Simulation summary

ordered Mg0.5Zn0.5O (P-6m2, no. 187), +3% biaxial strain in the (10-10) plane by HSE06 → calculated bandgap 2.8 eV [observed: Mg0.5Zn0.5O (alloy): band gap 4.5 eV (film, metastable solid solution)]
In2AlGaS4 (Cm) by r²SCAN → calculated bandgap 1.3 eV
ZrAgIn intermetallic (P63/mmc, no. 194) by PBEsol → θD from elastic constants 310.6 K
NOP (I212121, no. 24), +1.6% uniaxial strain along [100], other dimensions held by PET-OMat-S (machine-learned potential) → energy difference ΔE with respect to the unstrained lattice 1.252 meV atom⁻¹, uniaxial normal stress (compression negative) 1.930 GPa
NbVNi4 intermetallic (Cmmm, no. 65) by r²SCAN → density of states within about 0.4 eV of the Fermi energy 0.635 states/eV per atom, highest Γ-point phonon frequency of the simulation cell 280.5 1/cm
Rh7Ga (Fm-3m), +1.6% uniaxial strain along [001] by r2SCAN+rVV10+SOC → density of states within about 0.2 eV of the Fermi energy 0.997 states/eV per atom, energy difference ΔE with respect to the unstrained lattice 2.987 meV atom⁻¹, uniaxial normal stress (compression negative) 4.254 GPa
FrAgCu2Se2 (C2/m) by r²SCAN → mean clamped-ion dielectric constant 4.764, direction-averaged n(0) 2.183
hafnium aluminum carbide (HfAlC2) (P4/mmm, no. 123), +2.4% uniaxial strain along [001] by vdW-DF-cx → density of states within about 0.2 eV of the Fermi energy 0.610 states/eV per atom, Fermi velocity averaged over the Fermi surface 4.312 10⁵ m/s, energy difference ΔE with respect to the unstrained lattice 5.698 meV atom⁻¹, uniaxial normal stress (compression negative) 6.989 GPa
As6BiPRu4 (Cm, no. 8) by r2SCAN-L (remark: doubtful) → hole eff. mass (directional harmonic avg.) 0.308 mₑ
MgTe (F-43m), -3% biaxial strain in the (111) plane by HSE06 → calculated bandgap 3.2 eV [observed: unstrained MgTe (F-43m): band gap 3.6 eV]
GaAlS2Se (Cm), +1% biaxial strain in the (100) plane, other dimensions held by PBEsol → energy difference ΔE with respect to the unstrained lattice 1.072 meV atom⁻¹, mean in-plane normal stress in the tension-positive convention 0.873 GPa
titanium niobium nitride (TiNb2N3) (P63/mmc, no. 194) by PBEsol (remark: without LO-TO splitting) → maximum zone-center phonon frequency (no LO-TO splitting) 678 1/cm